1. LiMoN₂ in No. 160: r2SCAN ΔHf -0.63 eV per atom; vs experiment: LiMoN2 (R3): formation enthalpy -1 eV/atom (high-temperature calorimetry)
2. GaTeBr in No. 58: r2SCAN+D4 average electron effective mass 0.46 m_e
3. Ti₂GeN in No. 194: r2SCAN mean atomic volume 12.8 Å³/atom
4. K₂MgTe₂ in No. 72: r2SCAN+rVV10 theoretical Eg 2.96 eV
5. SrZrN2 in R-3m: r2SCAN+rVV10 crystal density 5.94 g/cc, ΔE vs. competing phases -98 meV/atom, cohesive energy 6.02 eV per atom
6. YAgCd(303̄2) surface in No. 189: PBEsol γ_surf 1.16 J m-2
7. Na₅Mg₂AlF₁₂ in No. 146: r2SCAN net magnetization 0.00 μB per atom
8. ordered Mg₀.₂Cd₀.₈Se in No. 82: r2SCAN+rVV10 net magnetization 0.00 μB per atom
9. K₃NaMo₂O₈ in No. 164: HSE06 ΔHf -2.10 eV per atom
10. Na₂AlGe in No. 129: r2SCAN mean atomic volume 25.1 Å³/atom
11. InRhO₃ perovskite: r2SCAN ΔHf -1.33 eV per atom
12. Li₂LaAs₂ in No. 164: r2SCAN ΔHf -1.05 eV per atom
13. KCu₂Sb₄ in No. 15, NSP calculation: r2SCAN+rVV10 crystal density 5.46 g/cc, cohesive energy 3.00 eV per atom, D(EF) 0.249 per eV per atom
14. CuTiS₂ in No. 6: r2SCAN+rVV10 max. atomic moment 0.78 Bohr magnetons, spontaneous magnetization 0.18 T, absolute value of the spin polarization at EF 99 %, lowest energy among non-FM spin configurations, referenced to FM 8.3 meV per magnetic atom
15. Lu₂CoBe₂B₆ in No. 65: r2SCAN (remark: the magnetic order is undecided) max. atomic moment 0.63 Bohr magnetons, spontaneous magnetization 0.06 T, absolute value of the spin polarization at EF 4 %, lowest energy among non-FM spin configurations, referenced to FM 0.0 meV per magnetic atom
16. thallium iodide in No. 63: r2SCAN+rVV10 ΔHf -0.72 eV per atom; vs experiment: formation enthalpy -123.8 kJ/mol (298 K)